Calculated properties

With PBE+D3(BJ), we obtain for VMoS2Se2 (P-6m2) a N(E) within ~0.2 eV of EF of 0.246 states/eV per atom, a spin polarization around the Fermi energy of -6.26 % and a largest on-site spin moment of 0.778 Bohr magnetons.

With SevenNet-l3i5 (machine-learned potential), we obtain for karrooite (magnesium dititanate) (+2% biaxial strain in the (001) plane) an E_strained − E_unstrained of 9.563 meV per atom and a half-trace of the in-plane stress tensor (compression negative) of 6.390 GPa.

With PBEsol, we obtain for ordered Sn0.5Ge0.25Si0.25 (P3m1, trigonal) (+1.5% biaxial strain in the (0001) plane, other dimensions held) an E_strained − E_unstrained of 5.237 meV per atom and a half-trace of the in-plane stress tensor (compression negative) of 1.959 GPa.

Calculations on Ca2FeTaO6 (P4/mmm, tetragonal) with PBE yield a formation enthalpy of -2.54 eV/atom.

With PW91, we obtain for CdSnSbBi (R3m) a N(E) within ~0.2 eV of EF of 0.189 states/eV per atom and an average Fermi velocity of 4.472 10⁵ m/s.

Calculations on CaCO3 (Pnma) (+0.8% biaxial strain in the (001) plane) with PBE yield an E_strained − E_unstrained of 0.355 meV per atom and a half-trace of the in-plane stress tensor (compression negative) of 0.660 GPa.

As measured, Rb2WO4 (C2/m) has a volume of 20.38 Å³/atom (diffraction). Calculations on Rb2WO4 (Fd-3m) with PET-OMat-S (machine-learned potential) yield a volume of 20.9 A^3/atom.

Calculations on ferric sulfide (Fe2S3) (R-3c, rhombohedral) (+3% uniaxial strain along [0001]) with PBE (remark: doubtful) yield a N(E) within ~0.2 eV of EF of 0.679 states/eV per atom.

With LDA, we obtain for GaBSb2 (R3m, rhombohedral) (on the lattice of InBSb2) a N(E) within ~0.2 eV of EF of 0.084 states/eV per atom.

With PBEsol, we obtain for HfTlAlAs2 (P-4m2) a N(E) within ~0.2 eV of EF of 0.683 states/eV per atom.

Calculations on a nanosheet of TaMoSeTe3 with PET-OMat-S (machine-learned potential) yield a formation enthalpy of -0.42 eV/atom.

With PBEsol, we obtain for ordered Cd0.75Zn0.25S0.5Se0.5 (Pm, monoclinic) (-2.4% biaxial strain in the (001) plane) a mh* (harmonic average over directions) of 0.220 m_e, an E_strained − E_unstrained of 9.759 meV per atom and a half-trace of the in-plane stress tensor (compression negative) of -2.461 GPa.

With PBEsol, we obtain for SrLa2Cu2O6 (I4/mmm) a N(E) within ~0.4 eV of EF of 0.171 states/eV per atom.

Calculations on Y3Sc2GaN6 (P3m1) (-0.8% biaxial strain in the (11-20) plane) with PBEsol yield a calculated Eg^dir of 0.814 eV.

Calculations on cubic perovskite BaNbO3 with PW91 yield a N(E) within ~0.2 eV of EF of 0.260 states/eV per atom.

With PBE+D3(BJ), we obtain for BiSb3Te6 (R3m, rhombohedral) a volume of 32.0 A^3/atom.

Calculations on ordered W0.5Mo0.5SSe (Pm, monoclinic) (+3% biaxial strain in the (001) plane) with r2SCAN+D3(BJ) yield a cell length a of 5.766 Å, a unit-cell parameter b of 3.331 Å, a c lattice constant of 12.60 Å, a crystal density of 6.885 g cm⁻³, an average nearest-neighbor distance of 2.464 Å and a minimum distance from Mo to its nearest neighbors of 2.428 Å.

With r2SCAN, we obtain for LuRu3C (Pm-3m, cubic) (+2.4% biaxial strain in the (110) plane) a N(E) within ~0.2 eV of EF of 0.615 states/eV per atom, an E_strained − E_unstrained of 22.30 meV per atom and a half-trace of the in-plane stress tensor (compression negative) of 10.26 GPa.

Calculations on CoPt2Al (P3m1, trigonal) (at 10 GPa) with RPBE yield a N(E) within ~0.2 eV of EF of 0.962 states/eV per atom, an average Fermi velocity of 3.093 10⁵ m/s, a spin polarization around the Fermi energy of -39.48 % and a largest on-site spin moment of 1.176 Bohr magnetons.

Calculations on TaTi3Si4 (Pm) with PBEsol yield a formation enthalpy of -0.78 eV/atom.

With HSE06@PBE, we obtain for In4N3Cl3 (Cm) (+0.5% biaxial strain in the (001) plane) (remark: doubtful: the step to a band edge, which was taken from another method's bands, may not hold here) a calculated Eg^dir of 0.505 eV.

With PBEsol, we obtain for ordered In0.5Ga0.5N (P-4m2, tetragonal) an elastic tensor component C33 of 219.8 GPa and an elastic tensor component C44 of 104.9 GPa.

With PBEsol, we obtain for ordered Cd0.5Hg0.5S (P3m1, trigonal) (+1% uniaxial strain along [11-20]) a cell length a of 4.142 Å, a c lattice constant of 13.49 Å, a crystal density of 6.205 g cm⁻³, an average nearest-neighbor distance of 2.537 Å, a minimum distance from S to its nearest neighbors of 2.530 Å and a longest center-to-vertex distance in the S coordination polyhedron of 2.554 Å.

With r2SCAN, we obtain for TiMo (Pm-3m, cubic) a bulk modulus of 180 GPa.

Calculations on ordered HfSn0.5Ge0.5O4 (Immm, orthorhombic) (+2.4% uniaxial strain along [100]) with PBEsol yield a minimum optical phonon frequency ω_min at the Γ point (imaginary modes negative) of 33.93 cm⁻¹, a mean clamped-ion dielectric constant of 4.685 and a static refractive index n(0) averaged over directions of 2.164.

With PBEsol, we obtain for perovskite-type LaRh3B (+2.25% uniaxial strain along [001], other dimensions held) a N(E) within ~0.2 eV of EF of 0.736 states/eV per atom, an E_strained − E_unstrained of 7.309 meV per atom and a uniaxial stress σ (positive in tension) of 6.658 GPa.

Calculations on a nanosheet of WSSe with PBE (remark: doubtful) yield an electron affinity of 3.36 eV.

Calculations on SnSi2Ge3 (P3m1, trigonal) with PET-OMat-S (machine-learned potential) yield a minimum optical phonon frequency ω_min at the Γ point (imaginary modes negative) of 33.20 cm⁻¹.

With SevenNet-l3i5 (machine-learned potential), we obtain for TaWMo2Si8 (Cmm2, orthorhombic) (at 1.5 GPa) a volume of 13.8 A^3/atom.

With PBEsol+D3, we obtain for InSbSe2Te (R3m, rhombohedral) a minimum optical phonon frequency ω_min at the Γ point (imaginary modes negative) of 61.42 cm⁻¹.

In experiments on unstrained TiN (rock-salt (B1), Fm-3m), the band gap is 0 eV (a metal, no gap). Calculations on titanium nitride (TiN) (+4.5% shear strain between [001] and [110]) with LDA (VWN) yield a calculated energy band gap of 0.00 eV.

Calculations on a nanosheet of SnSSe with PBEsol (remark: doubtful) yield an electron affinity of 5.39 eV.